Calculated properties

cadmium diphosphide (CdP<sub>2</sub>) in I4<sub>1</sub>22, tetragonal (+1.5% shear, axes [110] and [001]) was studied in GLLB-SC, where its CBM effective mass equals 0.31 m_e.

B2 rubidium bromide was studied in revPBE+D3(BJ), where its volume equals 36 Å3/atom. Measurements on RbBr (Fm-3m) find a volume of 40.65 Å³/atom (diffraction).